We ran r²SCAN on tetragonal lead titanate (biaxial ε∥ = -1%, (001) plane) (remark: doubtful) and found that its effective mass of electrons is 0.95 m0.

We ran PBEsol on delta-AuSn (space group P63/mmc) (+3% biaxial strain in the (11-20) plane, other dimensions held) and found that its near-Fermi-level density of states (DOS, window half-width ≈ 0.2 eV) is 0.337 states/eV per atom, its average band velocity magnitude at EF is 11.17 10⁵ m/s, its total energy per atom referenced to zero strain is 23.07 meV per atom and its average in-plane normal stress (+ tensile, − compressive) is 5.002 GPa.

Experimentally, unstrained SrGaSnH (P3m1) has a = 4.483, c = 5.191 Å (diffraction). When SrGaSnH (space group P3m1) (biaxial ε∥ = +0.8%, (0001) plane) is calculated with PBEsol, the lattice parameter a is 4.458 Å, the c-axis lattice parameter is 4.989 Å, the theoretical density is 5.359 g/cm³, the mean nearest-neighbour distance is 2.182 Å, the distance from gallium to the closest atom in its first coordination shell is 1.732 Å and the longest Ga bond length in the first coordination shell is 1.732 Å.

When VZr2N3 (space group P-3m1) is calculated with WC (remark: doubtful: it includes the strain energy of another functional's geometry), the ΔHf is -1.85 eV/atom.